Simulation summary

PBE predicts that tantalum niobium carbide (Ta2NbC3) (P-6, #174) (on the lattice of Ta2NbN3) has a mean nearest-neighbor separation of 2.133 angstrom and a mean distance d_avg of the 5 nearest atoms from the C site of 2.152 angstrom.
PBE predicts that Zr2Pb2N3Cl3 (Pmm2, #25) has a formation energy per atom of -0.64 eV/atom.
PBEsol gives a freestanding sheet of BiSbTe3 (+1.5% uniaxial strain in its plane, at right angles to a shortest lattice vector, other dimensions held) a mean nearest-neighbor separation of 3.024 angstrom, a vertical height h between the lowest and highest atoms of 7.397 angstrom, a shortest Te–X distance (X in the first shell) of 2.963 angstrom and a longest Te bond length in the first coordination shell of 3.206 angstrom.
PBEsol gives TaSi2C2Sn (P3m1, #156) a density of electronic states g(E) within roughly 0.2 eV on either side of the Fermi level of 0.529 states/eV per atom.
PBEsol gives cadmium zinc selenide (Cd2ZnSe3) (P3m1, #156) (+0.75% biaxial strain in the (11-20) plane) a lattice parameter a of 4.201 angstrom, a length of lattice vector c of 20.91 angstrom, a mass per unit volume of 5.519 g cm⁻³, a mean nearest-neighbor separation of 2.545 angstrom, a shortest Zn–X distance (X in the first shell) of 2.452 angstrom and a longest Zn bond length in the first coordination shell of 2.532 angstrom.
PBE predicts that titanium chromium oxide (TiCrO3) (R3c, #161) has a net magnetic moment μ of 0.40 μB/atom.
r2SCAN+rVV10 predicts that face-centered cubic Rh has a density of electronic states g(E) within roughly 0.2 eV on either side of the Fermi level of 1.270 states/eV per atom, an average Fermi velocity of 6.286 10⁵ m/s, a direction-averaged Drude plasma frequency of 10.33 eV and a bulk resistivity × MFP, directional mean of 3.241 10⁻¹⁶ Ω m². When it is measured, the plasma energy is 5.19 eV (from infrared Drude fit, optical). When Rh (Fm-3m) is measured, the product of resistivity and mean free path is 4.5 10⁻¹⁶ Ω m² (film, by Fuchs' model, Fuchs-Sondheimer fit of resistivity against thickness).
PBEsol gives tantalum manganese boride (TaMnB4) (P63mc, #186) (spins ferromagnetic) a lattice parameter a of 2.994 angstrom, a length of lattice vector c of 13.39 angstrom, a mass per unit volume of 8.917 g cm⁻³ and a mean nearest-neighbor separation of 1.907 angstrom.
HSEsol predicts that europium hydride (EuH2) (Fm-3m, #225) has a theoretical electronic band gap of 0.00 eV. When EuH2 (Pnma) is measured, the band gap is 1.85 eV (optical absorption).
PBEsol gives yttrium boride (YB6) (Pm-3m, #221) a mass per unit volume of 3.770 g cm⁻³, a mean nearest-neighbor separation of 1.817 angstrom, a lattice parameter a of 4.076 angstrom and a mean distance d_avg of the 24 nearest atoms from the Y site of 2.994 angstrom. Experimentally, it has a density of 3.72 g/cm³ (288 K) and a = 4.08 Å (CaB6 type).
GLLB-SC predicts that monoclinic HfO2 (P21/c) (remark: doubtful) has a mh* (harmonic average over directions) of 3.744 m₀.
PBEsol predicts that Ag2CuIn (P3m1) (-1.5% biaxial strain in the (0001) plane) has a ΔE vs. the undeformed cell of 3.238 meV/atom and a mean biaxial stress (tension positive) of -2.063 GPa.
PBEsol predicts that Cd10SSe8Te (Cm, #8) (remark: doubtful: the gap is so narrow that the bands may be inverted) has an average electron effective mass of 0.05 m₀.
PBE predicts that magnesium gallium phosphide (MgGa2P2) (R-3m, #166) has a mean atomic volume of 19.8 Å3/atom.
PBE gives ordered Sc0.25Al0.75N (P-43m, #215) (on the lattice of GaAl3N4) a lowest q = 0 optical phonon frequency ν_opt (minus sign if imaginary) of 265.6 cm⁻¹ and a ⟨ε∞⟩ of 5.307.
PET-OMAD-S (machine-learned potential) predicts that Hg3CdSTe3 (Pmm2, #25) (+2.25% uniaxial strain along [100], other dimensions held) has a lowest q = 0 optical phonon frequency ν_opt (minus sign if imaginary) of 17.55 cm⁻¹.
BLYP gives gallium indium nitride (Ga6InN7) (R-3m, #166) (at 6 GPa) a theoretical Eg^dir of 0.771 eV.
PBE predicts that a freestanding sheet of ordered NbSe1.5Te0.5 has a mean nearest-neighbor separation of 2.641 angstrom, a vertical height h between the lowest and highest atoms of 3.592 angstrom, a lattice parameter a of 3.526 angstrom, a cell length b of 6.124 angstrom and a mean distance d_avg of the 6 nearest atoms from the Nb site of 2.666 angstrom.
PBEsol predicts that a sheet of TaIrTe4 (+1% biaxial strain in its plane) (remark: doubtful: so small a gap may close between the k-points) has a theoretical electronic band gap of 0.03 eV.
optB88-vdW gives TaW5N6 (Pm) (-0.8% biaxial strain in the (001) plane) a density of electronic states g(E) within roughly 0.4 eV on either side of the Fermi level of 0.453 states/eV per atom.
PBE gives hafnium zirconium titanium oxide (HfZrTi2O8) (P2, #3) a mean atomic volume of 13.0 Å3/atom.
PBEsol predicts that the Ni-Fe compound NiFe (R-3m, #166) has a formation energy per atom of 0.01 eV/atom.
CHGNet 0.3.0 (machine-learned potential) predicts that cubic diamond (C) has a mean atomic volume of 5.7 Å3/atom. In experiments on C (Fd-3m), the volume is 5.67 Å³/atom (303 K, diffraction).
LDA predicts that ordered InP0.5Sb0.5 (Cm, #8) (-0.5% biaxial strain in the (001) plane) has a density of electronic states g(E) within roughly 0.2 eV on either side of the Fermi level of 0.407 states/eV per atom, a ΔE vs. the undeformed cell of 0.374 meV/atom and a mean biaxial stress (tension positive) of -0.543 GPa.